{"compound": "Zr2CuAl", "space_group": "I4/mmm", "method": "PBEsol", "bulk modulus [GPa]": 115}
{"compound": "CaSrNF", "space_group": "R3m", "method": "HSE06", "theoretical band gap [eV]": 2.6}
{"compound": "rhombohedral BaTiO3", "space_group": "R3m", "system": "-1.6% biaxial strain in the (11-20) plane", "method": "rigid-ion Morse (force field)", "remark": "doubtful", "energy relative to the unstrained cell [meV/atom]": 7.395, "mean in-plane stress, positive in tension [GPa]": -5.892}
{"compound": "SnGe7Si4", "space_group": "P1", "system": "+0.8% biaxial strain in the (001) plane", "method": "PBEsol", "lowest optical phonon at the zone centre (negative if imaginary) [cm⁻¹]": 60.33}
{"compound": "Cd2Hg2STe3", "space_group": "Pmm2", "method": "r2SCAN", "volume [Å³ per atom]": 33}
{"compound": "trigonal ZrNbWN₃", "space_group": "#164", "method": "r2SCAN+rVV10", "formation energy [eV per atom]": -1.1}
{"compound": "orthorhombic Ta₂WMoC₄", "space_group": "#38", "method": "PBEsol", "remark": "without LO-TO splitting", "highest zone-center phonon [cm⁻¹]": 707}
{"compound": "CaCu2Zn2", "space_group": "I4/mmm", "method": "HSE06", "remark": "without LO-TO splitting", "highest zone-center phonon [cm⁻¹]": 197}
{"compound": "rhombohedral Mg₃CdSe₄", "space_group": "#166", "system": "fixed Mg₃ZnSe₄ cell", "method": "revPBE0+SOC", "theoretical band gap [eV]": 2.6}
{"compound": "tetragonal Zr₃MoAu₂", "space_group": "#123", "system": "fixed Zr₃MoRh₂ cell", "method": "HSE06", "theoretical band gap [eV]": 0.0}
{"compound": "cubic CaZnGa₄O₈", "space_group": "#216", "method": "PET-MAD-S 1.6 (machine-learned potential)", "transverse speed of sound in a polycrystal [km/s]": 3.114, "elastic Debye temperature [K]": 468.7}
{"compound": "Rh7Sn", "space_group": "Fm-3m", "method": "HSE12s", "theoretical band gap [eV]": 0.0}
{"compound": "orthorhombic calcium metagermanate (CaGeO₃)", "space_group": "#63", "experiment": "CaGeO3 (Pnma): volume 10.32 Å³/atom (diffraction)", "method": "PET-MAD-S 1.6 (machine-learned potential)", "volume [Å³ per atom]": 10}
{"compound": "cubic NiPd₂Zn", "space_group": "#225", "system": "fixed NiAu₂Zn cell", "method": "HISS", "magnetic moment [μB per atom]": 0.3}
{"compound": "RbKBr2F2", "space_group": "Cmcm", "method": "PBEsol", "volume [Å³ per atom]": 25}
{"compound": "orthorhombic Al₃InPAsSb₂", "space_group": "#38", "method": "r2SCAN+D3(BJ)", "formation energy [eV per atom]": -0.3}
{"compound": "triclinic InBi₃Sb₄O₁₂", "space_group": "#1", "method": "r2SCAN", "hole mass (harmonic mean over directions) [m_e]": 2.091, "highest zone-centre vibration of the computed cell [cm⁻¹]": 698.3}
{"compound": "hexagonal IrCuAl₂", "space_group": "#186", "method": "HSE06", "lowest optical phonon at the zone centre (negative if imaginary) [cm⁻¹]": 62.05}
{"compound": "orthorhombic IrAl₅", "space_group": "#47", "system": "biaxially strained by +0.8% in the (010) plane", "method": "PBEsol", "volume [Å³ per atom]": 15}
{"compound": "monteponite (cadmium oxide)", "experiment": "volume 12.94 Å³/atom (diffraction)", "method": "r2SCAN+D3(BJ)", "volume [Å³ per atom]": 13}
{"compound": "trigonal Hf₂Se₃Te", "space_group": "#156", "method": "SOGGA", "remark": "doubtful: it includes the strain energy of another functional's geometry", "formation energy [eV per atom]": -1.2}
{"compound": "RbInS2", "space_group": "I-4m2", "method": "DSH", "theoretical band gap [eV]": 3.4}
{"compound": "TiAuZnAl", "space_group": "F-43m", "method": "AM05", "theoretical band gap [eV]": 0.0}
{"compound": "cubic Cs₂LiAlCl₆", "space_group": "#225", "method": "PET-OMAD-S+D3(BJ) (machine-learned potential)", "formation energy [eV per atom]": -2.0}